Simulation summary

| Crystal | Space group | System | Functional | Remark | Highest Γ-point phonon frequency [cm^-1] | experiment |
|---|---|---|---|---|---|---|
| Ba3Sc4O9 | R3 | on the lattice of Ba3Lu4O9 | PBEsol | without LO-TO splitting | 608 | - |
| Mn2As (dimanganese arsenide) | P4/nmm | under uniaxial strain of +2% in the [100] direction | PET-OMat-S (machine-learned potential) | without LO-TO splitting | 305 | - |
| Ag9Li | P4/mmm | at the lattice parameters of Ag9Cu | r2SCAN | without LO-TO splitting | 355 | - |
| WTiSi3C5 | P3m1 | - | HISS | doubtful: the cell's symmetry or starting geometry may have kept it from a lower structure; without LO-TO splitting | 867 | - |
| SrCaF4 | P4/mmm | - | r2SCAN | without LO-TO splitting | 378 | - |
| PbO2 (lead dioxide) | C2/m | pressurized to 6 GPa | r2SCAN | without LO-TO splitting | 660 | PbO2 (P42/mnm) at ambient pressure: highest zone-centre phonon = 653 cm⁻¹ (Raman) |
| Ca2Co3Au | R-3m | - | r2SCAN | without LO-TO splitting | 235 | - |
| ZrRhPdAu | Pmmm | -0.8% uniaxial strain along [010] | r2SCAN | without LO-TO splitting | 194 | - |
| Sc3Pd2Ni | P4/mmm | under uniaxial strain of -2% in the [110] direction | HSE06 | without LO-TO splitting | 263 | - |
| Ta4AlGa | I422 | - | PBEsol | without LO-TO splitting | 419 | - |
| Hf3TaCN3 | P4/mmm | - | MACE-MPA-0 (machine-learned potential) | without LO-TO splitting | 581 | - |
| FeSi | Pm-3m | - | PET-OMAD-S (machine-learned potential) | without LO-TO splitting | 324 | FeSi (cubic B20, P213): highest zone-centre phonon = 454 cm⁻¹ (single crystal, 4 K, far-infrared reflectivity) |